formula  space group  system  method  remark  calculated smallest direct gap [eV]  expt.
stishovite (SiO2)  P42/mnm  at 3 GPa  GGA-PBEsol  -  5.322  SiO2 (P42/mnm) at ambient pressure: optical gap 8.75 eV (single crystal, 290 K, optical absorption threshold)
NaIO2H2  No. 63  -  vdW-DF2  -  2.130  -
Al3PAs2  P3m1  -  HSE03  -  2.649  -
antiperovskite Li3OCl  -  (111) plane strained biaxially by +0.75%  HSE  -  6.432  -
zincblende CuBr  -  uniaxial [111] strain of +2%  HSE  -  1.638  unstrained CuBr (γ, F-43m): band gap 2.91 eV (298 K, direct)
InGa5N6  No. 8  -  r²SCAN  -  1.676  -
ordered ZnS0.5Se0.5  No. 115  -  GGA-PBEsol  -  1.553  -
Cu4In3ScO8  No. 10  lattice fixed to that of Cu4In3GaO8  HSE  -  2.246  -
Ge2Bi2Te5  No. 160  (0001) plane strained biaxially by +2.25%  PBE0  doubtful: the step to a band edge, which was taken from another method's bands, may not hold here  0.700  -
CuSn2SbF8  No. 99  -  GGA-PBE  -  1.671  -
In4Al2As5Sb  No. 8  (100) plane strained biaxially by -1%  GGA-PBEsol  -  0.171  -
cubic SrTiO3  Pm-3m  +2% biaxial strain in the (001) plane  GW (G0W0@LDA)  -  3.704  unstrained SrTiO3 (cubic perovskite, Pm-3m): smallest direct gap 3.75 eV
tetragonal Ru2Si3  -  -  r2SCAN+rVV10  -  0.486  band gap 0.44 eV (tetragonal, high-temperature phase, above 1200 K, high-temperature resistivity)
ZrS2  No. 137  -  LDA (VWN)  -  0.746  -
ordered CdSe0.5Te0.5  No. 156  (0001) plane strained biaxially by +3%  HSE  -  1.060  -
SiGe  Amm2  -1.2% biaxial strain in the (100) plane  PBE0  -  1.764  -
ordered CdS0.5Se0.5  No. 6  -1.5% strain along [100], no Poisson relaxation  GGA-PBEsol  -  0.685  -
Sr2Bi2O4BrCl  No. 38  (001) plane strained biaxially by -1.5%  GGA-PBE  -  3.395  -
Pb2HfTiO6  P4/mmm  -  HSE  -  2.873  -
marcasite FeTe2  -  uniaxial [010] strain of -2%  SCAN  -  0.793  -
GaAl2P2As  No. 8  -  PBE+D3(BJ)  -  1.555  -
rocksalt ZnO  No. 225  +4.5% biaxial strain parallel to (001), zero out-of-plane strain  GLLB-SC  -  2.238  unstrained ZnO (P63mc): band gap 3.2 eV (bulk)
ZnSn3O4  I4mm  -1% uniaxial strain along [001]  HSEsol  -  2.476  -
ordered Zr0.75Hf0.25O2  No. 123  -  GW (G0W0@PBE)  -  4.827  -
ZrPtS4  P2/m  -  r2SCAN+rVV10  -  1.042  -
layered perovskite KLaTiO4  -  (001) plane strained biaxially by +2%  LDA  -  2.463  unstrained KLaTiO4 (P4/nmm): band gap 4.09 eV (powder)
Sn2Ge2SeTe3  -  2D form, ε_biax = +1.6% in plane  HSE03  -  0.617  -
ordered W0.5Mo0.5O3  No. 26  -  HSE06@PBE  -  3.903  -
Sn2PF  No. 31  -  HSE06@PBE  -  1.320  -
In7AlP7As  No. 6  (001) plane strained biaxially by +1.5%  GGA-PBEsol  -  0.505  -
Cs3ZnBr5  I4/mcm  -3% biaxial strain in the (001) plane  HSE06@PBE  -  4.947  -
ordered GaTe0.5Se0.5  No. 160  -  mBJ  -  1.113  GaTe0.5Se0.5 (alloy, monoclinic, C2/m): band gap 1.8 eV (nanostructure, photoluminescence)